With SevenNet-l3i5 (machine-learned potential), we obtain for BaInAlTe4 in P4/nbm a formation energy from the elements of -0.87 eV atom⁻¹.
With LDA, we obtain for Cl substituting for I (site 2 of 2) in InSnI3 in Cmcm (1 in 18) (remark: doubtful: it includes the strain energy of another functional's geometry) a ΔE_sub of -0.34 eV.
Calculations on Zn3MgHg2SSe5 in Cm, #8 with PBEsol yield a formation energy from the elements of -0.59 eV atom⁻¹.
Calculations on ZnNi2PdSc4(10-10) in R-3m, #166 (6.5 Å film) with r2SCAN yield a density of states N(E) averaged over approximately EF ± 0.2 eV of 0.768 states/eV per atom.
Calculations on MoTi3Si4(110) in Cmc2_1, #36 (11.7 Å film) with WC yield a density of states N(E) averaged over approximately EF ± 0.2 eV of 0.682 states/eV per atom.
Calculations on MoAs2 in Cmc21 with r2SCAN yield a cell volume per atom of 17.1 Å^3/atom. In the lab, MoAs2 (C2) shows a volume of 16.77 Å³/atom (diffraction).
With LDA, we obtain for a platinum-on-rhodium substitution (next to 8 Al and 6 Ni) in Al2NiRh in P4/mmm, #123 (16.7% Pt) a density of states N(E) averaged over approximately EF ± 0.4 eV of 0.514 states/eV per atom.
With r2SCAN, we obtain for Ba2SrMg2As4 in C2/m a mixing enthalpy with respect to C2/m Ba3Mg2As4 and C2/m Sr3Mg2As4 of -13.01 meV per atom.
Calculations on Pb4STe2Se in C2/m, #12 with GFN1-xTB (tight binding) yield a cell volume per atom of 27.1 Å^3/atom.
Calculations on the (11-20) surface of In4AlP4Sb in Cm (6.3 Å film) with r2SCAN yield a calculated band gap of 0.73 eV.
With PET-OMat-S (machine-learned potential), we obtain for Ni2Os2Y4SiGe7 in Cm, #8 a G_VRH of 26.50 GPa, a VRH Young's modulus of 72.90 GPa, a maximum zone-centre vibrational frequency of the computational cell of 354.3 cm-1, a mixing enthalpy with respect to Amm2 Y2OsNiGe4 and Amm2 Y2OsNiSi4 of -8.855 meV per atom, a Voigt-Reuss-Hill Poisson ratio ν_VRH of 0.376 and a polycrystalline longitudinal sound velocity of 4.160 km/s.
Calculations on RbAgZnS2 in Cmme with PBEsol+D3 yield a calculated widest DOS gap near the Fermi level EF of 1.748 eV and a calculated ε(lowest unoccupied) − ε(highest occupied) of 1.748 eV. Experimentally, RbAgZnS2 (alloy, I4/mmm) has a band gap of 2.05 eV (UV-vis diffuse reflectance).
Calculations on a silicon-on-nitrogen substitution (site 1 of 5) in Al5InN5As in P3m1, #156 (1 in 15) with vdW-DF3-opt1 (remark: doubtful: it includes the strain energy of another functional's geometry) yield a ΔE_sub of 4.33 eV.
Calculations on a strontium-on-barium substitution (12-fold site) in tI32-BaGe3 (1 in 8) with PBEsol yield a ΔE_sub of 0.22 eV.
With r²SCANh, we obtain for a neutral oxygen vacancy (site 7 of 8) in Fe2MgP2O8 in P1, #1 (26-atom cell) (remark: doubtful) a calculated widest DOS gap near the Fermi level EF of 1.748 eV and a calculated ε(lowest unoccupied) − ε(highest occupied) of 1.748 eV.
With HSE06, we obtain for RuTa2(001) in I4/mmm, #139 (4.8 Å film) a density of states N(E) averaged over approximately EF ± 0.2 eV of 0.994 states/eV per atom.